Simulation summary

According to r²SCAN, orthorhombic BaIr2In5(100) surface (No. 71) (4.3 Å slab) has a mean density of states in a window of roughly ±0.2 eV centred on EF of 0.467 states/eV per atom.

According to HSE, tetragonal ordered ZnSn0.5Ge0.5N2 (No. 82) has a computed largest eigenvalue gap in the neighborhood of the Fermi level of 2.038 eV and a computed occupied-unoccupied gap of 2.038 eV.

According to GGA-PBEsol, a manganese dopant on a silicon site in tetragonal Fe5B2Si (No. 140) (sublattice concentration 1/4) (remark: doubtful: it relaxed to a cell whose proportions differ from the given one's by over 8%) has a substitution energy of 2.22 eV.

At the GGA-PBEsol level, a silicon dopant on a phosphorus site (site 1 of 2) in rhombohedral ordered AlP0.5As0.5 (No. 146) (sublattice concentration 1/8) shows a computed largest eigenvalue gap in the neighborhood of the Fermi level of 0.373 eV and a computed occupied-unoccupied gap of 0.000 eV.

According to r2SCAN+D4, a tellurium dopant on a chlorine site in monoclinic BaH2O7Cl2 (No. 15) (sublattice concentration 1/4) has a total spin magnetic moment of the cell of 1 Bohr magnetons and a largest local magnetic moment (spin contribution) of 0.209 Bohr magnetons.

At the GGA-PBEsol level, a tin dopant on a phosphorus site (site 2 of 2) in trigonal In3PSb2 (No. 156) (sublattice concentration 1/6) (remark: doubtful: the moment doesn't fit the electron count, so bands are partly filled on this k-mesh) shows a total spin magnetic moment of the cell of 0.758 Bohr magnetons and a largest local magnetic moment (spin contribution) of 0.076 Bohr magnetons.

According to r²SCAN, a cadmium dopant on a zinc site (site 3 of 3) in tetragonal Ca2Zn4AlGe3 (No. 115) (sublattice concentration 1/16) has a cell parameter a of 4.188 Å, a lattice parameter c of 10.91 Å, a mean dopant-site bond length (CN = 5) of 2.676 Å and a lattice volume change on a per-atom basis of 1.362 %.

According to SCAN+rVV10, the (10-10) surface of CaCu2Si (R-3m) (7.1 Å film) has a workfunction of 3.90 eV.

At the HSE level, the (110) surface of Mn2Fe3Co2 (C2/m) (7.6 Å film) (remark: doubtful: it includes the strain energy of another functional's geometry) shows a surface energy of 2.03 J/m2.

At the r²SCAN level, Hf4GeC2S (P-6m2) shows a cell parameter a of 3.336 Å and a lattice parameter c of 12.75 Å.

According to r²SCAN, Li substituting for V (12-fold site) in V3B2 (P4/mbm) (1 in 18) has a cell parameter a of 5.691 Å, a lattice parameter c of 3.005 Å, a mean dopant-site bond length (CN = 12) of 2.494 Å and a lattice volume change on a per-atom basis of -0.388 %.

At the HSE level, NiCu2Si (Fmmm) shows a computed band gap of 0.00 eV.

At the SCAN level, trigonal Cd2HgS3(11-20) surface (No. 156) (4.1 Å slab) shows an electron affinity of 4.03 eV.

According to DFT-LDA, Pb substituting for Sc in Lu2ScAlO6 (R3) (1 in 4) has a computed largest eigenvalue gap in the neighborhood of the Fermi level of 2.133 eV and a computed occupied-unoccupied gap of 0.000 eV.

At the r2SCAN+D3(BJ) level, a sheet of In2Ga2Se5Te (Cm) (1 layer) (remark: doubtful) shows an electron affinity of 5.08 eV.

At the HSE12s level, a cobalt dopant on a zinc site in chalcopyrite ZnSnAs2 (sublattice concentration 1/10) shows a computed largest eigenvalue gap in the neighborhood of the Fermi level of 0.839 eV, a computed occupied-unoccupied gap of 0.839 eV, a total spin magnetic moment of the cell of 3 Bohr magnetons and a largest local magnetic moment (spin contribution) of 2.548 Bohr magnetons. Experiment gives undoped ZnSnAs2 (I-42d) a band gap of 0.7 eV (polycrystal, thermal gap from Arrhenius slope of high-temperature conductivity).

At the HSE level, Ti2V2AlN3 (P63/mmc) shows an E_form of -1.35 eV per atom.

At the MACE-MPA-0 (machine-learned potential) level, trigonal Ni2Zn2Ge (No. 164) shows a G_VRH of 51.18 GPa, an E_Hill of 134.4 GPa, a C11 of 190.5 GPa, a C12 of 101.2 GPa, a C13 of 71.21 GPa and a C33 of 211.2 GPa.

At the HSE level, Sc2Rh6B (Fm-3m) (remark: doubtful: it includes the strain energy of another functional's geometry) shows an E_form of -0.96 eV per atom.

At the PET-OMat-S+D3(BJ) (machine-learned potential) level, a sheet of Mo2S3Se (Pmc21) (1 layer) shows a cleavage energy of 0.52 J/m2.

According to HSE, orthorhombic Fe5CoPd4 (No. 47) has a magnetic moment per atom of 1.96 μ_B/atom.

According to PBEsol+DMFT, a (11-20)-oriented slab of PtAu3 (film thickness ~7 Å, {110}-oriented with respect to the parent cubic axes, Pd in place of the outermost Au) has a largest long-lived d-shell local moment in the paramagnetic state of 0.077 Bohr magnetons, a largest instantaneous d-shell magnetic moment of 0.646 Bohr magnetons and a ratio of the quasiparticle effective mass to the band mass of 1.041.

At the GGA-PBEsol level, the (0001) surface of NiCu2 (P-3m1) (6.1 Å film) shows a workfunction of 5.04 eV.

According to GGA-PBEsol, a neutral oxygen-site vacancy (site 1 of 3) in monoclinic ScBi3O6 (No. 14) (40-site supercell, all Δμ = 0 relative to the elemental phases) has a ΔEf of 3.68 eV.

According to HSE, a gallium dopant on a zinc site in monoclinic Rb2ZnAsH (No. 11) (sublattice concentration 1/6) has a substitution energy of 0.61 eV.

At the GGA-PBEsol level, a neutral nitrogen-site vacancy in monoclinic Ti5Mo3C2N2 (No. 5) (36 atoms per supercell) shows a mean density of states in a window of roughly ±0.4 eV centred on EF of 0.685 states/eV per atom.

At the TPSS level, orthorhombic Sr2Au5Al5 (No. 47) shows a mean density of states in a window of roughly ±0.4 eV centred on EF of 0.377 states/eV per atom.

According to optB88-vdW, neutral antisite sulfur on the selenium sublattice (site 3 of 4) in monoclinic TaPt2S2Se4 (No. 8) (27-site supercell, all Δμ = 0 relative to the elemental phases) (remark: doubtful: it includes the strain energy of another functional's geometry) has a ΔEf of -0.33 eV.

At the SevenNet-l3i5+D3(BJ) (machine-learned potential) level, a sheet of Sn3Ge2S5Se5 (Cm) (1 layer) shows an E_form of -0.28 eV per atom.

At the HSE12 level, orthorhombic ordered Mg0.5Cd0.5S(010) surface (No. 33) (12.2 Å slab) shows an ionization energy of 7.23 eV.

At the HSE level, rhombohedral BeCd2Zn5Te8 (No. 160) shows a computed largest eigenvalue gap in the neighborhood of the Fermi level of 1.893 eV and a computed occupied-unoccupied gap of 1.893 eV.

At the GGA-PBEsol level, neutral interstitial copper in tetragonal Ca2IrCuN (No. 123) (30-site supercell, all Δμ = 0 relative to the elemental phases) shows a ΔEf of 0.79 eV.